Simulation summary

Formula & Space group & System & Functional & Remark & Result & experiment \\
\hline
ordered Sn0.25Si0.25Ge0.5 & R3m & (0001) plane strained biaxially by -3% & rev-vdW-DF2 & - & density of states within about 0.2 eV of the Fermi energy 0.101 states/eV per atom; E_strained − E_unstrained 19.76 meV per atom; average of the two in-plane principal stresses (tension taken as positive) -4.202 GPa & - \\
YScIrZn & F-43m & - & MACE-MPA-0 (machine-learned potential) & - & aggregate compressional wave velocity V_P 3.948 km s⁻¹; v_t (polycrystal) 1.667 km s⁻¹; Debye temperature from elastic constants 208.5 K & - \\
NiTiCaAs2 & I-4m2 & - & r2SCAN & - & volume 19.0 Å³/atom & - \\
C11b AlCr2 & - & (110) plane strained biaxially by +0.8% & MACE-MPA-0 (machine-learned potential) & - & E_strained − E_unstrained 1.610 meV per atom; average of the two in-plane principal stresses (tension taken as positive) 2.493 GPa & - \\
ordered K2S0.5Se0.5 & R-3m & - & r2SCAN & - & calculated E_g 2.58 eV & - \\
SnSi2O6 & Ima2 & - & MS0 & - & calculated smallest valence-to-conduction band gap at the same k-point 3.840 eV & - \\
vacancy-ordered double perovskite Rb2TiCl6 & Fm-3m & - & MS1 & - & E_f -1.95 eV/atom & formation enthalpy -2.048 eV/atom (powder, 298.15 K, National Bureau of Standards evaluation of solution calorimetry and decomposition pressures) \\
IrZn3 & I4/mmm & - & TM & - & calculated E_g 0.00 eV & - \\
Ta8MnMo & P-1 & - & AM05 & doubtful: it includes the strain energy of another functional's geometry & mixing energy relative to Ta4Mo and Ta4Mn in the I4/m structure 6.282 meV per atom & - \\
Zn2HgMg2Se5 & R3m & [11-20] axis strained uniaxially by +1% & r2SCAN & without LO-TO splitting & top zone-centre optical mode 324 cm⁻¹ & - \\
SnAu & P2_1/m & - & PBEsol & - & volume 21.5 Å³/atom & SnAu (P63/mmc): volume 22.35 Å³/atom (diffraction) \\
ScNa2O6Br & R-3 & in the Na2ScO6I lattice & MACE-MPA-0 (machine-learned potential) & - & lowest optical phonon frequency at Γ (imaginary shown as negative) 35.20 cm⁻¹ & - \\
Mo3Ti3Ge2Si & P-62m & [0001] axis strained uniaxially by -1% & LDA & - & density of states within about 0.2 eV of the Fermi energy 0.815 states/eV per atom & - \\
AlGa2BN4 & P-42m & (001) plane strained biaxially by -0.75% & r2SCAN & - & lattice strain Δd/d_0 of the (001) planes 0.703 % & - \\
InSbS4 & I-4 & - & HSE06 & - & calculated smallest valence-to-conduction band gap at the same k-point 2.954 eV & - \\
SnZr6Ag & P-6m2 & - & PET-OMAD-S (machine-learned potential) & - & modulus of rigidity (Hill average) 32.83 GPa; Hill Young's modulus E_H 88.90 GPa; second-order elastic constant C11 143.6 GPa; second-order elastic constant C12 92.83 GPa; second-order elastic constant C13 68.63 GPa; second-order elastic constant C33 165.3 GPa & - \\
ordered NbS0.75Se1.25 & P3m1 & uniaxially strained by +2.4% along [1-100], zero transverse strain & r2SCAN+D3(BJ) & without LO-TO splitting & top zone-centre optical mode 360 cm⁻¹ & - \\
Ga2Ce6ON & Fm-3m & - & MACE-MPA-0 (machine-learned potential) & - & E_f -1.10 eV/atom & - \\
InCoNiSc & F-43m & - & LDA & - & density of states within about 0.2 eV of the Fermi energy 0.856 states/eV per atom; ⟨v_F⟩ 3.287 10⁵ m/s; maximum spin magnetic moment on a single atom 0.000 μ_B; spin polarization ratio near the Fermi energy -3.44 % & - \\
NiNbSi & I4/mmm & - & TM & - & density of states within about 0.2 eV of the Fermi energy 0.668 states/eV per atom & - \\
Hg2Mg3SSe4 & R3m & - & HISS & - & calculated E_g 1.37 eV & - \\
AlZn3 & P6_3/mmc & - & r2SCAN+SOC & - & density of states within about 0.2 eV of the Fermi energy 0.281 states/eV per atom & - \\
SnBe2SiP4 & I-4 & (001) plane strained biaxially by +3% & GLLB-SC & - & calculated E_g 1.86 eV & - \\
Cs5H4F & R-3m & - & r2SCAN+D3(BJ) & doubtful & effective mass of electrons 0.60 m_0 & - \\
Pb2Cs2I5Br & Amm2 & - & AM05 & - & calculated E_g 1.55 eV & - \\
WCrSb4 & I422 & - & PBEsol & - & magnetic moment per atom 0.36 μB/atom & - \\
ordered Cd0.25Hg0.75Te & P-4m2 & - & WC & without LO-TO splitting & top zone-centre optical mode 160 cm⁻¹ & - \\
P2Te5 & C2/m & - & optB86b-vdW & - & calculated E_g 0.00 eV & - \\
V2Ni4Al3Ga3 & I4/mmm & - & LDA & - & density of states within about 0.4 eV of the Fermi energy 0.529 states/eV per atom & - \\
GaRh7 & Fm-3m & - & r2SCAN & - & electrical resistivity at 300 K 8.0 μΩ·cm & - \\
La2O2Se & I4/mmm & (001) plane strained biaxially by +1% & MS1 & - & volume 21.0 Å³/atom & unstrained La2O2Se (P-3m1): volume 20.44 Å³/atom (diffraction) \\
Zr3ON & R-3 & - & PBEsol & - & E_f -1.93 eV/atom & - \\